Computed values

Within PBE0@PBE, Sr2ZrSnO6 (P4/mmm) is found to have a theoretical band gap of 4.71 eV.

TiTaCo₆ (No. 123) (+3.38% [110]/[001] shear strain) was studied in r²SCAN, where its theoretical band gap equals 0.00 eV.

HfTiSi₂O₈ (No. 47) (biaxial ε∥ = -1.5%, (010) plane) was studied in GLLB-SC, where its theoretical band gap equals 3.47 eV.

Within HSE06@PBE, 4H-SiC (P63mc) (started as P63mc) is found to have a theoretical band gap of 3.19 eV. In experiments on it, the band gap is 3.2 eV (4H, 298 K).

Within GGA-PBE, η2-AlCu (No. 12) (relaxed from P1̄) is found to have a theoretical band gap of 0.00 eV. Experimentally, AlCu (C2/m) has a band gap of 0 eV (metallic, no gap).

NiSi (nickel monosilicide) (No. 59) (uniaxial strain ε = -1.2% along [010]) was studied in WC, where its theoretical band gap equals 0.00 eV. Measurements on unstrained NiSi (Pnma) find a band gap of 0 eV (a metal, no gap).

NaAsTe₂ (No. 127) (at 4.5 GPa) was studied in SCAN, where its theoretical band gap equals 0.00 eV.

Sr₃SnI₈ (No. 156) was studied in rev-vdW-DF2, where its theoretical band gap equals 1.91 eV.